First-principles data

- phi-AgIn2, cadmium dopant on a silver site (Cd_Ag), dopant: Cd, 25%: vdW-DF3-opt1 DOS within ~0.4 eV of EF 0.394 states/eV per atom
- Ag2AuGaF6 (C2/m, No. 12), (010)-oriented surface, 12.8 Å slab: SevenNet-l3i5 (machine-learned potential) γ_surf 0.22 J/m²
- TlMnCl3 (Pnma, No. 62), (001)-oriented surface, 14.4 Å slab: r2SCAN+rVV10 largest on-site spin moment 4.522 μ_B
- Ta3V2C5 (C2/m), (100) surface, 17.7 Å film: r2SCAN+SOC DOS within ~0.2 eV of EF 0.321 states/eV per atom
- HfPt3Se8, sheet: HISS theoretical max. energy gap near EF 1.558 eV, theoretical energy separation between the highest filled and lowest empty states 1.558 eV
- Fe7Ir (I4/mmm, No. 139), (100)-oriented surface, 4.0 Å slab: r2SCAN γ_surf 2.51 J/m²
- MgZr2Mo (P4/mmm, No. 123), (110)-oriented surface, 7.2 Å slab: HSE06 DOS within ~0.2 eV of EF 0.892 states/eV per atom
- Ba2RhNi (R3m, No. 160), (11-20)-oriented surface, 8.5 Å slab: r2SCAN DOS within ~0.2 eV of EF 0.778 states/eV per atom, spin polarization around the Fermi energy -13.71 %, largest on-site spin moment 0.719 μ_B
- beta-MgMoO4: PBEsol+U theoretical max. energy gap near EF 3.918 eV, theoretical energy separation between the highest filled and lowest empty states 3.918 eV [observed: optical gap = 4.97 eV (the energy at which the edge's Urbach tails converge, from 100 to 500 K, by optical absorption, on a single crystal)]
- Sr4SbTe3 (Pm-3m, No. 221), bismuth dopant on an antimony site (Bi_Sb), 1 of 4 replaced: r2SCAN substitution energy 0.26 eV
- Ti5MnIr6 (Immm, No. 71), palladium dopant on an iridium site (Pd_Ir) (13-fold site), 1 of 12 replaced: r2SCAN DOS within ~0.4 eV of EF 0.644 states/eV per atom, spin polarization around the Fermi energy -14.88 %, net magnetic moment of the simulation cell (spin only) 5.828 μ_B, largest on-site spin moment 3.876 μ_B
- Hf3NbN4 (R-3m, No. 166): rev-vdW-DF2 (remark: doubtful) DOS within ~0.4 eV of EF 0.334 states/eV per atom
- CsAgBr2Cl (I4/mmm, No. 139), selenium dopant on a chlorine site (Se_Cl), 1 of 6 replaced: WC (remark: doubtful: the moment doesn't fit the electron count, so bands are partly filled on this k-mesh) net magnetic moment of the simulation cell (spin only) 0.776 μ_B, largest on-site spin moment 0.468 μ_B
- ZrNiCuAl (P-6m2, No. 187): HSE06 DOS within ~0.4 eV of EF 0.444 states/eV per atom
- Mg4ScSe5 (I4/mmm, No. 139), (100)-oriented surface, 7.7 Å slab: r2SCAN+SOC (remark: doubtful: it includes the strain energy of another functional's geometry) γ_surf 0.80 J/m²
- Mg4Au3Bi (R-3m, No. 166): OFR2 (remark: doubtful: it includes the strain energy of another functional's geometry) formation energy from the elements -0.42 eV atom⁻¹
- PdNiZnIn (F-43m, No. 216): MACE-MPA-0 (machine-learned potential) atomic volume 15.2 A^3/atom
- LaAgInGa (F-43m, No. 216): r2SCAN+rVV10 formation energy from the elements -0.44 eV atom⁻¹
- V4N2PAs (P-6m2): PBEsol atomic volume 11.0 A^3/atom
- Y2HfRh2 (P4/mbm), neutral Hf vacancy, 30-atom cell, from the pure elements: MACE-MPA-0 (machine-learned potential) formation energy 1.70 eV
- Sc4GeN3 (P63/mmc), Sn substituting for Ge, 1 in 6: r2SCAN lattice parameter a 3.216 Å, lattice parameter c 24.03 Å, average bond length at the dopant site (12 nearest neighbors) 3.086 Å, per-atom volume change ΔV/V0 0.969 %
- Ca2MgIn6 (P-3m1, No. 164), (10-10)-oriented surface, 11.1 Å slab: HSE06 workfunction 3.51 eV
- SrPtAl2Si (I4mm, No. 107), neutral interstitial strontium (Sr_i), pure-element reservoirs, 25-atom supercell: r2SCAN formation energy 5.27 eV
- Co2Ag (P-3m1, No. 164): r2SCAN formation energy from the elements 0.23 eV atom⁻¹